{"compound": "ordered SnSe0.5Te0.5", "space_group": "Amm2", "system": "+1.5% biaxial strain in the (001) plane", "method": "PBE+rVV10L", "mean atomic volume [Å^3/atom]": 30}
{"compound": "tetragonal ZrO2", "system": "-2.4% biaxial strain in the (110) plane", "experimental value": "unstrained ZrO2 (P42/nmc): volume 11.13 Å³/atom (diffraction)", "method": "MACE-MPA-0 (machine-learned potential)", "mean atomic volume [Å^3/atom]": 11}
{"compound": "MnP-type PtGe", "space_group": "Pnma", "system": "-2% uniaxial strain along [010]", "experimental value": "unstrained PtGe (Pnma): volume 16.08 Å³/atom (diffraction)", "method": "DFT-PBE", "mean atomic volume [Å^3/atom]": 17}
{"compound": "3C-SiC", "system": "-1% biaxial strain in the (111) plane", "experimental value": "unstrained SiC (F-43m): volume 10.35 Å³/atom (diffraction)", "method": "rSCAN", "mean atomic volume [Å^3/atom]": 10}
{"compound": "ScSi2NbTe8", "space_group": "Cm", "system": "-1.5% uniaxial strain along [010]", "method": "PET-MAD-S 1.6 (machine-learned potential)", "mean atomic volume [Å^3/atom]": 29}
{"compound": "Mo3CrO12", "space_group": "Pm", "system": "-0.5% uniaxial strain along [010]", "method": "rVV10", "mean atomic volume [Å^3/atom]": 13}
{"compound": "PdNiSi2", "space_group": "P21", "system": "+3% biaxial strain in the (100) plane", "method": "DFT (r2SCAN)", "mean atomic volume [Å^3/atom]": 13}
{"compound": "SnO2", "space_group": "P42/nmc", "experimental value": "SnO2 (P42/mnm): volume 11.92 Å³/atom (diffraction)", "method": "DFT-PBEsol", "mean atomic volume [Å^3/atom]": 11}
{"compound": "Cs2CuScCl6", "space_group": "P-3m1", "method": "DFT-PBEsol", "mean atomic volume [Å^3/atom]": 27}
{"compound": "AlCuRbN2", "space_group": "P-4m2", "system": "+1% biaxial strain in the (001) plane", "method": "PET-OMat-S (machine-learned potential)", "mean atomic volume [Å^3/atom]": 17}
{"compound": "CrTi2N3", "space_group": "Immm", "system": "-0.8% biaxial strain in the (001) plane", "method": "SevenNet-0 (machine-learned potential)", "mean atomic volume [Å^3/atom]": 9}
{"compound": "NiCo2Cu3", "space_group": "P4/mmm", "method": "DFT-PBE", "mean atomic volume [Å^3/atom]": 11}
{"compound": "ZrCs2F6", "space_group": "P-3m1", "experimental value": "volume 19.81 Å³/atom (diffraction)", "method": "DFT (LDA)", "mean atomic volume [Å^3/atom]": 18}
{"compound": "MoTaCSi", "space_group": "R3m", "system": "+0.8% biaxial strain in the (0001) plane", "method": "DFT (r2SCAN)", "mean atomic volume [Å^3/atom]": 14}
{"compound": "CuAgBr2", "space_group": "R3m", "system": "-3% uniaxial strain along [0001]", "method": "PET-OMat-S (machine-learned potential)", "mean atomic volume [Å^3/atom]": 27}
{"compound": "ReMo3S8", "space_group": "Imm2", "system": "at 2 GPa", "method": "GFN1-xTB (tight binding)", "remark": "doubtful: it relaxed to a cell whose proportions differ from the given one's by over 8%", "mean atomic volume [Å^3/atom]": 17}
{"compound": "ZrSiC2", "space_group": "P3m1", "system": "P3m1 order with 38% unlike pairs", "method": "DFT-PBEsol", "mean atomic volume [Å^3/atom]": 13}
{"compound": "ordered Sn0.5Ge0.5O2", "space_group": "Pmn21", "system": "-2.4% biaxial strain in the (001) plane", "method": "PET-OMat-S (machine-learned potential)", "mean atomic volume [Å^3/atom]": 11}
{"compound": "NbNaS2", "space_group": "P63/mmc", "system": "-3.6% biaxial strain in the (10-10) plane", "experimental value": "unstrained NbNaS2 (P63/mmc): volume 17.81 Å³/atom (diffraction)", "method": "PET-MAD-S 1.6 (machine-learned potential)", "mean atomic volume [Å^3/atom]": 17}
{"compound": "AlB4N5", "space_group": "R3m", "system": "-2% biaxial strain in the (10-10) plane", "method": "PET-MAD-S 1.6 (machine-learned potential)", "mean atomic volume [Å^3/atom]": 7}
{"compound": "Hf4TaC5", "space_group": "I4/mmm", "method": "MACE-MPA-0 (machine-learned potential)", "mean atomic volume [Å^3/atom]": 12}
{"compound": "GaB3SbAs3", "space_group": "Ima2", "method": "DFT-PBEsol", "mean atomic volume [Å^3/atom]": 17}
{"compound": "ordered PtSi0.25Ge0.75", "space_group": "Pm", "system": "-1% biaxial strain in the (100) plane", "method": "PET-MAD-S 1.6 (machine-learned potential)", "mean atomic volume [Å^3/atom]": 16}
{"compound": "AlInPSb", "space_group": "Pmm2", "method": "PET-OMAD-S (machine-learned potential)", "mean atomic volume [Å^3/atom]": 27}